DFT results

When copper(II) chromate (Cmcm) is calculated with M06-SX, the maximum atom-resolved spin moment is 0.813 μB.
We ran PBEsol+U on YCuF₆ (yttrium copper fluoride) (R3̄) and found that its maximum atom-resolved spin moment is 1.141 μB.
We ran DFT (r2SCAN) on Hf3VO8 (Pm) and found that its maximum atom-resolved spin moment is 0.984 μB.
When RbMnSb (P4/nmm) is calculated with r2SCAN+rVV10, the maximum atom-resolved spin moment is 4.229 μB. Experiment gives it an ordered moment of 4.22 μB (powder, for Mn, 9.9 K, neutron diffraction).
We ran r2SCAN+rVV10 on SrPbLa₂CoTe₂O₁₂ (R3) and found that its maximum atom-resolved spin moment is 2.627 μB.
We ran hybrid DFT (HSE06) on PrCuO₃ (praseodymium copper oxide) (R3̄c) (+1.12% shear, axes [112̄0] and [0001]) (remark: doubtful) and found that its maximum atom-resolved spin moment is 1.874 μB.
When MnSn₂TaO₈ (manganese tin tantalum oxide) (Cmmm) is calculated with hybrid DFT (HSE06), the maximum atom-resolved spin moment is 3.529 μB.
When MnTaO₄ (manganese tantalum oxide) (P2/c) is calculated with hybrid DFT (HSE06), the maximum atom-resolved spin moment is 3.748 μB.
We ran HSE12 on InCr₄NiSe₈ (indium chromium nickel selenide) (F4̄3m) (remark: doubtful) and found that its maximum atom-resolved spin moment is 3.193 μB.
When Cs2RhF5 (P4/mmm) is calculated with DFT (PBEsol), the maximum atom-resolved spin moment is 0.120 μB.
We ran LDA+U on SnB2VO6 (R-3) (-2.4% uniaxial strain along [0001]) and found that its maximum atom-resolved spin moment is 1.017 μB.
We ran HISS on NaCrHfTe₄ (sodium chromium hafnium telluride) (Cm) (ferromagnetic) and found that its maximum atom-resolved spin moment is 3.518 μB.